DFT results

When FeTiI₆ (#146) is calculated with rVV10, the length of lattice vector a is 6.996 Å, the length of lattice vector c is 19.68 Å, the volumetric mass density is 5.168 g cm⁻³, the mean nearest-neighbor separation is 2.790 Å and the average layer spacing d_avg is 6.559 Å. We ran PBEsol on the neutral N vacancy (next to 6 Mo) in Mo₃VN₄ (#164) (supercell size: 32 atoms, reference: pure elements) and found that its E_f is 1.83 eV. When the B1 titanium carbide (001) surface (13.0 Å thin film) is calculated with LDA (VWN), the computed electronic band gap is 0.00 eV. We ran PBE on the (001) surface of Fe2NiO3 (I4/mmm) (19.5 Å film) (remark: doubtful) and found that its γ_surf is -0.08 J m⁻². When a sheet of 3R-niobium diselenide (#160) (4 ML) is calculated with rev-vdW-DF2, the workfunction is 5.77 eV. As measured, NbSe2 (P63/mmc) has a work function of 5.9 eV. We ran rigid-ion Morse (force field) on the ZnMg₅O₆ (100) surface (#12) (12.7 Å thin film) and found that its γ_surf is 1.10 J m⁻². We ran PW91 on CsCl-type AgMg and found that its cell volume per atom is 18.5 Å³ per atom. As measured, AgMg (Pm-3m) has a volume of 17.64 Å³/atom (diffraction). We ran PBEsol on the ruthenium dioxide (001) surface (#136) (4.6 Å thin film) and found that its mean nearest-neighbor separation is 1.864 Å, its slab thickness between the outermost nuclei is 2.947 Å and its minimum distance between any two atoms is 1.843 Å. When a sheet of ordered W₀.₅Mo₀.₅S₁.₅Se₀.₅ (#8) (1-layer-thick film) is calculated with HSE06@PBE, the computed minimum direct band gap is 2.263 eV. When ordered Ga₀.₅Al₀.₂₅In₀.₂₅Sb (#6) is calculated with LDA, the cell volume per atom is 29.3 Å³ per atom. When the (100) surface of TiGeSi (Fdd2) (6.1 Å film) is calculated with PET-OMAD-S (machine-learned potential), the γ_surf is 1.99 J m⁻². We ran r²SCAN+rVV10 on dinickel boride (#140) and found that its N(E) within ~0.4 eV of EF is 0.621 states/eV per atom. When Pt3SSe2Te3 (P3m1) is calculated with PBE+D3(BJ), the N(E) within ~0.2 eV of EF is 0.331 states/eV per atom. When the δ′-dititanium nitride (110) surface (10.2 Å thin film) is calculated with PET-MAD-S 1.6 (machine-learned potential), the γ_surf is 3.06 J m⁻². When a sheet of WSTe (R3m) (1 layer) is calculated with PBE+D3(BJ), the mean nearest-neighbor separation is 2.524 Å, the vertical distance between the top and bottom atoms is 3.407 Å and the length of lattice vector a is 3.324 Å. We ran LDA on Sb substituting for Sn in SnGeO4 (Cmmm) (1 in 4) and found that its computed maximum gap around the Fermi energy is 0.242 eV and its computed HOMO-LUMO gap is 0.000 eV.